Simulation summary

formula & space group & system & method & remark & result & expt. \\
\hline
palladium ditelluride & - & 2D sheet, -2% in-plane biaxial strain & GGA-PBEsol & without LO-TO splitting & highest zone-center phonon 232 cm⁻¹ & - \\
cadmium manganese zinc telluride Cd₂MnZnTe₄ & Cm & uniaxially strained by +3% along [100] & GGA-PBEsol & - & lattice constant a 15.23 Å; lattice constant b 4.450 Å; lattice constant c 7.670 Å; density 5.566 g/cm³; mean distance to the nearest neighbour 2.706 Å; shortest distance from Mn to its first shell of neighbours 2.693 Å & - \\
ordered InSe₀.₅S₀.₅ & P3m1 & P3m1 configuration, 17% heteroatomic pairs & PBE+D3(BJ) & - & formation energy -0.53 eV per atom & - \\
2H-MoTe2 & P63/mmc & at 1 GPa & rev-vdW-DF2 & - & bulk modulus 49 GPa & MoTe2 (P63/mmc): bulk modulus 39.4 GPa (by x-ray diffraction under pressure, on a powder) \\
bismuth aluminum selenide BiAlSe₃ & R3̄c & - & GGA-PBEsol & - & density 6.797 g/cm³; mean distance to the nearest neighbour 2.594 Å; lattice constant a 7.058 Å; lattice constant c 16.07 Å; mean distance from the Bi site to its 3 nearest neighbours 2.872 Å & - \\
YNi₄Zn₈ intermetallic & I4/mmm & - & GGA-PBE & - & magnetic moment 0.00 μB per atom & - \\
α-CsCl & Pm-3m & - & PBE+D3(BJ) & - & Poisson's ratio (Hill average) 0.257; longitudinal speed of sound in a polycrystal 2.765 km/s; transverse speed of sound in a polycrystal 1.581 km/s; elastic Debye temperature 159.4 K & Poisson's ratio 0.27 (cubic, polycrystal, 293 K), longitudinal speed of sound 2.839 km/s (CsCl structure, polycrystal, derived from elastic constants and density, VRH average), transverse speed of sound 1.576 km/s (CsCl type, 293 K, Hill average from single-crystal constants, ultrasonic pulse), Debye temperature 159 K (from elastic constants) \\
strontium calcium iron oxide SrCaFe₂O₆ & P4/mmm & under biaxial strain of -3% in the (100) plane & GGA-PBE & - & density of states within about 0.2 eV of the Fermi level 0.229 states/eV per atom; spin polarisation near the Fermi level -33.40 %; largest spin moment on one atom 2.630 μB; mean in-plane stress, positive in tension -8.669 GPa & - \\